cesium hydroxide (Cmc2₁) by rVV10 → lattice parameter a 4.352 Å, length of lattice vector b 11.421 Å, lattice parameter c 4.443 Å
ferroelectric lithium tantalate (R3c) by rVV10 → speed of sound for longitudinal waves 5.85 km/s, transverse speed of sound 3.48 km/s, θ_Debye 517 K [observed: longitudinal speed of sound = 6.2 km/s (single crystal), transverse speed of sound = 3.514 km/s (trigonal, 298 K, Hill average of single-crystal elastic constants), Debye temperature = 452 K (single crystal, diffraction)]
c-hafnium(IV) nitride by revPBE+D3 → isotropic shear modulus 145 GPa, isotropic Young's modulus 363 GPa, isotropic Poisson's ratio 0.250, C11 450 GPa, C12 138 GPa, C13 138 GPa
ZnSO₄·7H₂O (P2₁2₁2₁) by revTPSS → theoretical band gap 5.10 eV
orthorhombic silver niobium oxide (Pbcm) by revPBE → formation energy per atom -1.72 eV atom⁻¹
Pb7Bi4Se13 (C2/m) by RPBE (remark: it relaxed far from the starting structure) → formation energy per atom -0.45 eV atom⁻¹
Ti2InC (P63/mmc) by r2SCAN → lattice parameter c 14.141 Å [observed: a = 3.134, c = 14.077 Å (polycrystal, X-ray diffraction)]
xenotime erbium orthophosphate by B3LYP → formation energy per atom -3.28 eV atom⁻¹ [observed: formation enthalpy = -1985 kJ/mol, or -3.429 eV/atom (powder, 298 K, oxide-melt drop solution calorimetry)]
B2 FeTi by MS2 → speed of sound for longitudinal waves 7.50 km/s, transverse speed of sound 4.43 km/s, θ_Debye 625 K [observed: Debye temperature = 529 K (CsCl type, Mossbauer lattice temperature from 78-295 K slope, bare Fe atom mass assumed, 57Fe Mossbauer recoil-free fraction)]
δ-AuSn (P6₃/mmc) by revPBE+D3 → formation energy per atom -0.12 eV atom⁻¹ [observed: formation enthalpy = -31 kJ/mol (nickel arsenide structure)]
anatase (titania) by PBE0 → theoretical band gap 4.45 eV [observed: band gap = 3.2 eV (anatase)]
AgCs₂F₄ (Cmce) by optB86b-vdW (remark: in its own antiferromagnetic order) → magnetization M 0.00 μ_B/atom [observed: saturation moment per atom = 0.1143 μB (K2NiF4-type layered perovskite, powder, 5 K, field-magnetization scan)]
chalcopyrite zinc tin arsenide by HSE06 → average volume per atom 25.5 A^3/atom [observed: volume = 25.04 Å³/atom (diffraction)]
Ge₂Hf₃ (P4/mbm) by PBE0 → average volume per atom 18.8 A^3/atom
double perovskite AlCa₂NbO₆ by r2SCAN+D4 → formation energy per atom -3.33 eV atom⁻¹
gamma-TiAl (P4/mmm) by AM05 → local spin moment on Ti 0.00 Bohr magnetons
orthorhombic yttrium orthoferrite (Pnma) by revPBE+D3 → static εr 47.2
ferrous oxide (Fm3̄m) by vdW-DF2 → local spin moment on Fe 3.37 Bohr magnetons [observed: ordered moment = 4.03 μB (for Fe, for the composition Fe₀.₉₉O, at 8 K, by neutron diffraction, on a powder)]
potassium lead chloride (P2₁/c) by revTPSS (remark: it relaxed far from the starting structure) → bulk modulus K 23 GPa
Ag₃Ba₄Ge₂₀ (Pm3̄n) by r2SCAN+D4 → average volume per atom 24.0 A^3/atom [observed: volume = 23.59 Å³/atom (diffraction)]
LBO (lithium triborate) by LAK → lattice parameter a 8.380 Å, length of lattice vector b 7.357 Å, lattice parameter c 5.205 Å [observed: a = 8.445, b = 7.365, c = 5.156 Å (273 K, diffraction, on the paper's own axes)]
tugarinovite (molybdenum dioxide) by AM05 → local spin moment on Mo 0.00 Bohr magnetons
B1 silver monofluoride by PBEsol (remark: the same as its TO mode, since it is a metal in this method) → ωLO(Γ) 189 cm⁻¹ [observed: zone-centre LO phonon = 9.6 THz, or 320 cm⁻¹ (NaCl structure)]
BFe₂O₁₂P₃ (P6₃/m) by PBEsol → average volume per atom 11.6 A^3/atom [observed: volume = 11.52 Å³/atom (293 K, diffraction)]